Co5B2P in I4/mcm, no. 140 was studied in r2SCAN+rVV10, where its volume equals 9 Å³ per atom.

Ag8Ga7AlSe8S8 in P1 was studied in r2SCANh, where its volume equals 23 Å³ per atom.

Within r2SCAN+rVV10, Au2BaSiSe4 in C222_1, no. 20 is found to have a volume of 27 Å³ per atom.

Within r2SCAN, Hf3ScN2 in P-3m1, no. 164 is found to have a volume of 16 Å³ per atom.

Within r2SCAN, OsBi31O32Se16 in P4mm, no. 99 is found to have a volume of 19 Å³ per atom.

Within r2SCAN, Ni16Nb6Si7 G phase is found to have a volume of 12 Å³ per atom.

Within r2SCAN+U, VTi2O4 in Imma, no. 74 is found to have a volume of 11 Å³ per atom.

Ba3Ga2N4 in Pnna was studied in r2SCAN+rVV10, where its volume equals 18 Å³ per atom. In experiments on it, the volume is 18.23 Å³/atom (diffraction).

Within PBEsol, AlCu2Ni3 in P-3m1, no. 164 is found to have a volume of 11 Å³ per atom.

Ca2Zn5Ge in Cmcm was studied in r2SCAN+rVV10, where its volume equals 19 Å³ per atom.

Within r2SCAN+rVV10, Nb2ZrTe6 in C2/m, no. 12 is found to have a volume of 28 Å³ per atom.

GaNi2Ti2 in P4_2/mnm, no. 136 was studied in r2SCAN, where its volume equals 14 Å³ per atom.

Within r2SCAN, LuMoO4 in P2/c is found to have a volume of 12 Å³ per atom.

Bi2PbCs2 in C2/m, no. 12 was studied in r2SCAN+rVV10, where its volume equals 44 Å³ per atom.

Ta2N3 in P21/m was studied in OFR2, where its volume equals 10 Å³ per atom.

Within r2SCAN+U, FeIn7V8O28 in P1 is found to have a volume of 13 Å³ per atom.

Within r2SCAN+U, Zn5O2(AsO4)2 in P-1 (no spin) is found to have a volume of 12 Å³ per atom.

Within r2SCANh, Sn8Hf7SiO32 in Fmmm, no. 69 is found to have a volume of 12 Å³ per atom.

Within r2SCAN, Ga4CdAs4S in R3m, no. 160 is found to have a volume of 23 Å³ per atom.

Within r2SCAN, Fe2O3 in Ia-3 is found to have a volume of 10 Å³ per atom. As measured, Fe2O3 (R-3c) has a volume of 10.09 Å³/atom (diffraction).

Within r2SCAN+rVV10, U3Sb4 in I-43d, no. 220 is found to have a volume of 28 Å³ per atom. Experimentally, it has a volume of 27.02 Å³/atom (diffraction).

Within r2SCAN, Ti5O8 in P1, no. 1 is found to have a volume of 10 Å³ per atom.

In2Bi2Se5 in P-3m1, no. 164 was studied in r2SCAN+rVV10, where its volume equals 29 Å³ per atom.

Within r2SCAN, IrMgSb in F-43m, no. 216 is found to have a volume of 20 Å³ per atom.